compound	symmetry	system	functional	remark	result	expt.
TiV7	R-3m	Ta substituting for Ti, 1 in 4	PBEsol	-	N(E) within ~0.4 eV of EF 1.630 states/eV per atom	-
Zr6NO	P-31c	B substituting for O, 1 in 4	HSE06	-	ΔE_sub 5.28 eV	-
Zr5Co2Ga	I4/mcm	-	r2SCAN	-	N(E) within ~0.4 eV of EF 0.995 states/eV per atom	-
BaZrNb2O8	P-3m1	-	MACE-MPA-0 (machine-learned potential)	-	mean atomic volume 19.0 Å³/atom	-
LiMnIrO6	P312, No. 149	(11-20) facet, 5.0 Å thick	HISS	doubtful: this k-mesh is coarse for a metal	valence band maximum below the vacuum level 8.76 eV	-
Y5S6	C2/m, No. 12	(010) facet, 17.3 Å thick	PBEsol	-	surface energy 1.51 J/m^2	-
SnGeTe3	P-31m, No. 162	freestanding sheet, 1-layer slab	rVV10	-	formation enthalpy -0.01 eV atom⁻¹	-
Ca2Pd3Bi	R-3m	Sr substituting for Ca, 12.5% Sr	PBEsol	-	N(E) within ~0.4 eV of EF 0.463 states/eV per atom	-
BaAg2Al2	I4/mmm	(100) surface, 6.7 Å film	r2SCAN	-	N(E) within ~0.2 eV of EF 0.380 states/eV per atom	-
GeSiC	I41md, No. 109	(110) facet, 14.2 Å thick	PET-OMat-S (machine-learned potential)	-	surface energy 1.28 J/m^2	-
BaGeP2	I-42d, No. 122	(110) facet, 10.2 Å thick	HSE06	-	computed lowest direct band-gap energy E_dir 2.069 eV	-
hexagonal ZIS	P63mc, No. 186	-	PET-OMAD-S+D3(BJ) (machine-learned potential)	-	mean atomic volume 21.7 Å³/atom	volume 22.63 Å³/atom (diffraction)
Sn3Si4Ge7	R3, No. 146	neutral v_Ge defect (site 2 of 3), 28-atom cell, chemical potentials of the pure elements	PBEsol	doubtful: a label or description may not fit the structure that was computed	E_f 2.60 eV	-
silver antimony telluride	I41/amd, No. 141	Pb_Sb defect, 1 of 8 replaced	HSE06	-	computed gap between the highest occupied and lowest unoccupied levels 0.000 eV	-
alpha-molybdenum diboride	P6/mmm, No. 191	Sb_Mo defect, 1 of 18 replaced	r²SCAN+D3(BJ)+SOC	-	ΔE_sub 6.32 eV	-
LaYCo2	Amm2	(010) surface, 10.0 Å film	optB86b-vdW	-	N(E) within ~0.2 eV of EF 1.084 states/eV per atom	-
In2Ga3As5	Cm, No. 8	neutral Ga_i defect, 30-atom host supercell	HSE06	-	computed largest Eg near the Fermi energy 0.744 eV; computed gap between the highest occupied and lowest unoccupied levels 0.000 eV	Ga0.6In0.4As (alloy, F-43m): band gap 0.9 eV (polycrystal, direct, n-type, extrapolated to 0 K, optical absorption)
SrCa2As2	P-3m1, No. 164	Bi_Ca defect, 1 of 12 replaced	PBEsol	doubtful: the moment doesn't fit the electron count, so bands are partly filled on this k-mesh	total spin moment per cell 0.557 μ_B; highest spin magnetic moment among all atomic sites 0.080 μ_B	-
CoCuAl	P21/m, No. 11	-	r2SCAN	-	shortest interatomic distance 2.443 Å	-
Co3Pd5Ni2	P3m1, No. 156	Ag_Ni defect (site 1 of 2), x_Ag = 25%	optB88-vdW	-	N(E) within ~0.4 eV of EF 1.243 states/eV per atom; spin polarisation in the vicinity of the Fermi level -56.77 %; total spin moment per cell 15.67 μ_B; highest spin magnetic moment among all atomic sites 1.939 μ_B	-
VFe4Al3	P4/mmm	neutral Fe vacancy (8-fold site), 32-atom cell	PBEsol	-	N(E) within ~0.4 eV of EF 0.810 states/eV per atom; spin polarisation in the vicinity of the Fermi level -35.58 %; highest spin magnetic moment among all atomic sites 0.841 μ_B	-
CdSn3Te4	P4/mmm, No. 123	Sb_Sn defect (site 1 of 2), 1 of 12 replaced	PBEsol	-	ΔE_sub 0.67 eV	-
LaY3Te4	Cmmm	neutral Y vacancy (site 1 of 2), 48-atom cell	rev-vdW-DF2	-	N(E) within ~0.4 eV of EF 0.574 states/eV per atom	-
wolframite-type magnesium tungstate	-	Rh_Mg defect, 1 of 4 replaced	r²SCAN+rVV10	-	total spin moment per cell 1 μ_B; highest spin magnetic moment among all atomic sites 0.560 μ_B	-
B19 MoRh	Pmma	(001) surface, 9.6 Å film	HSE06	-	N(E) within ~0.2 eV of EF 0.799 states/eV per atom	-
In3GaP3As	Amm2	Hg substituting for Ga, 1 in 4	r2SCAN	-	unit-cell parameter a 4.125 Å; lattice constant b 8.309 Å; length of lattice vector c 11.80 Å; average distance from the dopant site to its 4 nearest neighbors 2.605 Å; relative change in volume per atom 1.209 %	-
FePt2	I41/amd, No. 141	(001) facet, 11.5 Å thick	HSE06	doubtful: the cells may be in different spin or electronic states, so their differences needn't come from the stated change	N(E) within ~0.2 eV of EF 0.394 states/eV per atom; spin polarisation in the vicinity of the Fermi level -18.47 %; highest spin magnetic moment among all atomic sites 3.789 μ_B	-
CeRuAsO	P4/nmm, No. 129	(101) facet, 3.6 Å thick	PBEsol+SOC	-	total magnetic moment per atom 0.00 μB/atom	-
aluminum antimonide	Cm, No. 8	-	TM	doubtful	N(E) within ~0.2 eV of EF 0.285 states/eV per atom	-
Sc6PtCu5	Cmmm	-	PBEsol	-	bulk modulus B 106 GPa	-
YSn2	Fddd, No. 70	-	HISS	-	computed electronic band gap 0.00 eV	-
Gd2Ti2O7	Fd-3m	-	HISS	-	computed largest Eg near the Fermi energy 5.311 eV; computed gap between the highest occupied and lowest unoccupied levels 5.311 eV; highest spin magnetic moment among all atomic sites 6.905 μ_B	band gap 3.5 eV (cubic pyrochlore), ordered moment 1.9 μB (pyrochlore, for Gd, 0.25 K, less ordered Gd sublattice (1/4 of sites), 4-k model, neutron diffraction)